According to PBEsol, B4Al3NP6 [R3m, #160] has an atomic volume of 13.7 Å3/atom. According to r2SCAN+rVV10, TiSn2S3Se3 [P3m1, #156] (under 1 GPa pressure) has an atomic volume of 22.7 Å3/atom. According to PBEsol+DMFT, NbTl2RbSe4 [I-42m, #121] has a calculated band-gap energy of 2.00 eV. At the MS-PBEl level, AlRuTi [P-62m, #189] shows a formation enthalpy of -0.59 eV atom⁻¹. At the HSE06 level, Ca3GaN [Pm-3m] shows an atomic volume of 23.1 Å3/atom. At the r2SCAN level, hexagonal lanthanum(III) oxide (+3.6% [0001]/[11-20] shear strain) (remark: without LO-TO splitting) shows a highest optical phonon frequency at Γ of 445 1/cm. Experimentally, unstrained La2O3 (P-3m1) has a highest zone-centre phonon of 408 cm⁻¹ (single crystal, Raman spectroscopy). According to HSEsol, full-Heusler Ru2TiSi has a calculated band-gap energy of 0.71 eV. Experimentally, it has a band gap of 0.24 eV (polycrystal). At the HSE06 level, RhKSe2 [R3m, #160] shows a lowest Γ-point phonon frequency excluding acoustic modes (imaginary reported as negative) of 97.51 1/cm. At the r2SCAN level, AlTaTi2C2 [P3m1, #156] shows a N(E) within ~0.4 eV of EF of 0.313 states/eV per atom. At the PBEsol level, ordered Mg0.5Zn0.5O [Cmmm, #65] (under 1.5 GPa pressure) (remark: without LO-TO splitting) shows a highest optical phonon frequency at Γ of 604 1/cm. At the MACE-MPA-0+D3(BJ) (machine-learned potential) level, AlNbO4 [P2/c] shows a GH of 80.40 GPa, a Young's modulus E in the Hill approximation of 211.4 GPa, an isotropic Poisson ratio (VRH) of 0.315, an aggregate compressional wave velocity VP of 7.748 km s⁻¹, a polycrystalline shear wave velocity of 4.029 km s⁻¹ and a Debye temperature from elastic constants of 617.4 K. At the PBEsol level, Li2MgSiTe4 [I-42m, #121] (uniaxial strain ε = +2% along [100]) (remark: without LO-TO splitting) shows a highest optical phonon frequency at Γ of 378 1/cm. At the r2SCAN level, AlCuPtRu [F-43m, #216] shows a formation enthalpy of -0.44 eV atom⁻¹. According to SCAN, TiMgN2 [R-3m, #166] (in the unit cell of MgZrN2) has a calculated min. direct gap of 1.476 eV. According to r2SCAN, VSnAsO6 [P312, #149] (remark: not the ground state) has a formation enthalpy of -1.83 eV atom⁻¹. At the PBEsol level, Al4NiLaGe2 [R-3m, #166] (-2% (0001) biaxial strain) shows an atomic volume of 18.6 Å3/atom.